DFT results

GGA-PBEsol run on TaB (P21/m) finished: cell volume per atom = 11.1 A^3/atom; vs lab value: TaB (Cmcm): volume = 11.21 Å³/atom (diffraction)
LDA run on BaMgPtGe2 (I-4m2), (100) facet, 4.4 Å film finished: workfunction = 2.93 eV
AM05 run on RuSe2 (Pa-3), (001) surface, 12.0 Å film finished: E_vac − E_CBM = 4.22 eV
GGA-PBEsol run on BaAg2SnS3Se (P1) finished: lattice parameter a = 6.363 Å, length of lattice vector b = 6.403 Å, lattice parameter c = 6.440 Å, volumetric mass density = 5.378 g cm⁻³, average distance from each atom to its closest neighbor = 2.538 Å, mean S–neighbor distance (2 nearest neighbors) = 2.425 Å
r²SCAN run on SrRuSi3 (I4mm), neutral Ru vacancy defect, 25-atom cell finished: mean outward displacement of first-shell atoms from the defect site = 0.179 Å, largest atomic shift in the host crystal = 0.466 Å
PBEsol+DMFT run on CoPtF6 (P-31c), neutral Pt vacancy, 48-atom cell finished: largest long-lived d-shell local moment in the paramagnetic state = 3.806 μB, largest instantaneous d-shell moment m_inst = 3.831 μB
r2SCAN+D3(BJ)-ATM run on In2Al3As4Sb (I-4m2), neutral Al-on-As antisite (site 1 of 2), 30-atom cell, from the pure elements (remark: doubtful: it includes the strain energy of another functional's geometry) finished: energy of formation = 3.28 eV
r²SCAN run on Mo3Ge2Si4 (I4/mmm), (001) facet, 11.9 Å film finished: average distance from each atom to its closest neighbor = 2.559 Å, film thickness (nucleus to nucleus) = 10.40 Å, minimum atomic pair distance r_min = 2.475 Å
HSE run on Ti2Ni3Si4 (P-3m1), (11-20) facet, 5.7 Å film finished: average DOS within approximately ±0.2 eV of the Fermi level = 0.339 states/eV per atom
LDA run on Cu3AsS4 (P-43m), S-site O, 1 in 16 finished: average DOS within approximately ±0.4 eV of the Fermi level = 0.367 states/eV per atom
r²SCAN run on HfWO5 (Pm), neutral O vacancy defect (site 5 of 10), 28-atom cell (remark: doubtful: the moment doesn't fit the electron count, so bands are partly filled on this k-mesh) finished: total magnetic moment per cell = 1.5 μB, maximum atom-resolved spin moment = 0.837 μB
r²SCAN run on MgZn2WO6 (R3), Zn-site Al (3-fold site), 1 in 8 finished: total magnetic moment per cell = 1 μB, maximum atom-resolved spin moment = 0.173 μB